First-principles data

| Formula | Space group | measured | Method | Mean atomic volume [Å3/atom] |
|---|---|---|---|---|
| B11 TiAu | #129 | TiAu (Pm-3m): volume = 17.23 Å³/atom (diffraction) | revPBE | 17.5 |
| cobalt monoboride | #62 | volume = 7.86 Å³/atom (diffraction) | revPBE+D3 | 7.5 |
| Sc5Si3 | #193 | - | PBEsol | 19.1 |
| Ta2AlC MAX phase | P63/mmc | - | BLYP | 14.9 |
| Zn2MoO4(SeO3) | #4 | volume = 13.87 Å³/atom (293 K, diffraction) | optB86b-vdW | 13.9 |
| alpha-terbium | - | volume = 31.97 Å³/atom (diffraction) | LAK | 34.9 |
| B2 IrAl | Pm-3m | - | LAK | 13.5 |
| zinc bromide | #142 | volume = 29.42 Å³/atom (diffraction) | r²SCAN0 | 31.3 |